Calculated properties

tantalum tungsten sulfide (TaWS₄) in Cm; DFT (LDA); cell volume per atom: 17.3 A^3/atom
rock-salt CaS in Fm-3m; AM05; cell volume per atom: 22.6 A^3/atom; vs measured: volume 23.03 Å³/atom (diffraction)
Ga₄Te₂SeS in Cm; r2SCAN+D3(BJ); cell volume per atom: 26.6 A^3/atom
ZrSi₂N₄ in Fd3̄m; GFN1-xTB (tight binding); cell volume per atom: 10.3 A^3/atom
Cd₂Zn₂SnGe₃O₁₂ in R3; MACE-MPA-0 (machine-learned potential); cell volume per atom: 11.6 A^3/atom
scandium indium nitride (ScInN₂) in I4₁/amd; DFT (LDA); cell volume per atom: 11.7 A^3/atom
barium zirconium titanium oxide (Ba₂ZrTiO₆) in P4mm; DFT-PBE; cell volume per atom: 14.2 A^3/atom
rutile HfO2 in P42/mnm; SevenNet-l3i5 (machine-learned potential); cell volume per atom: 12.7 A^3/atom; vs measured: HfO2 (P21/c): volume 11.53 Å³/atom (diffraction)